{"compound": "corundum-type Ga2O3", "system": "(0001)-oriented surface, 9.0 Å film", "method": "PBEsol", "computed VBM–CBM gap [eV]": 2.87, "measured": "bulk Ga2O3 (α, corundum, R-3c): band gap = 5.1 eV"}
{"compound": "Sn3C2Ge", "space_group": "P3m1", "method": "PBEsol", "computed VBM–CBM gap [eV]": 0.00}
{"compound": "C2MoTi", "space_group": "R-3m, No. 166", "system": "(11-20)-oriented surface, 9.1 Å film", "method": "PBEsol", "computed VBM–CBM gap [eV]": 0.00}
{"compound": "Hf2ReS3Se3", "system": "freestanding sheet", "method": "SCAN", "computed VBM–CBM gap [eV]": 0.00}
{"compound": "GeSb2Te4", "space_group": "R3m, No. 160", "system": "freestanding sheet, 1 layer", "method": "r2SCAN", "computed VBM–CBM gap [eV]": 0.55}
{"compound": "AsO4Sb", "space_group": "P2_1/m, No. 11", "system": "freestanding sheet, 2 layers", "method": "r2SCAN+rVV10", "computed VBM–CBM gap [eV]": 3.92}
{"compound": "zinc blende GaN", "space_group": "F-43m, No. 216", "system": "(110)-oriented surface, 11.1 Å film", "method": "HSE06@PBE", "computed VBM–CBM gap [eV]": 2.81, "measured": "bulk GaN (zinc blende, F-43m): band gap = 3.28 eV (direct)"}
{"compound": "FeGa2S4", "space_group": "P-3m1, No. 164", "system": "freestanding sheet, 1 layer", "method": "LDA", "computed VBM–CBM gap [eV]": 0.00}
{"compound": "orthorhombic GeS", "system": "freestanding sheet, 2 layers", "method": "vdW-DF-cx", "computed VBM–CBM gap [eV]": 1.47, "measured": "GeS (Pnma): band gap = 1.6 eV (nanostructure, 60 layers, absorption edge)"}
{"compound": "Cd2Te3Zn", "space_group": "P3m1, No. 156", "system": "(11-20)-oriented surface, 6.7 Å film", "method": "HSE06", "computed VBM–CBM gap [eV]": 2.33}
{"compound": "Mo2NbTi", "space_group": "Imm2, No. 44", "system": "(010)-oriented surface, 6.7 Å film", "method": "PBE", "computed VBM–CBM gap [eV]": 0.00}
{"compound": "CdS2SeZn2", "space_group": "I-4m2, No. 119", "system": "(100)-oriented surface, 9.9 Å film", "method": "LDA", "computed VBM–CBM gap [eV]": 1.57}